DFT results

Calculations on BaSrRhGe [No. 160] with PET-OMat-S (machine-learned potential) yield a volume of 35.8 Å³ per atom.
When H3PO4 (P212121) at ambient pressure is measured, the volume is 8.61 Å³/atom (295 K, diffraction). Calculations on H3PO4 [No. 8] (under 4 GPa) with r2SCAN+D4 yield a volume of 7.7 Å³ per atom.
In experiments on Cs3GaF6 (Fm-3m), the volume is 21.08 Å³/atom (diffraction). With PBEsol, we obtain for Cs3GaF6 [No. 139] a volume of 20.8 Å³ per atom.
With PBEsol, we obtain for CoPt2Ni9 [No. 123] a volume of 11.2 Å³ per atom.